Computed values

G0W0 with spin-orbit coupling predicts that ZrAg2Cs2Te4 [C222, #21] has a theoretical bandgap energy of 2.37 eV.
DFT-HSE06 predicts that Na2BrCl [R-3m, #166] has a theoretical bandgap energy of 5.60 eV.
r2SCAN+rVV10 predicts that CuLa3GeSe7 [P63, #173] has a theoretical bandgap energy of 1.53 eV. As measured, it has a band gap of 2.0 eV (hexagonal, approximate value).
DFT-HSE06 gives GaYN2 [Pna21, #33] a theoretical bandgap energy of 3.61 eV.
DFT-HSE06 predicts that sulvanite NbCu3Te4 has a theoretical bandgap energy of 1.52 eV.
DFT-HSE06 gives Nb4ZrBa6O18 [R-3m, #166] a theoretical bandgap energy of 4.47 eV.
DFT-HSE06 predicts that CuIn2AsSe2 [I-4m2] has a theoretical bandgap energy of 0.51 eV.
DD-RSH-CAM with spin-orbit coupling gives In4Sc2O9 [P-3c1, #165] a theoretical bandgap energy of 5.05 eV.
DFT-HSE06 predicts that Zn3P2S8 [P-4n2, #118] has a theoretical bandgap energy of 3.46 eV. Experimentally, it has a band gap of 3.12 eV (optical).
r2SCAN+U predicts that MgNiGe2O6 [R3] has a theoretical bandgap energy of 4.08 eV.
DD-r2SCANH with spin-orbit coupling predicts that sulvanite-type copper vanadium telluride [P-43m, #215] has a theoretical bandgap energy of 1.06 eV.
GW (G0W0@r2SCAN) predicts that LiScO2 (lithium scandate) [I41/amd, #141] has a theoretical bandgap energy of 6.78 eV.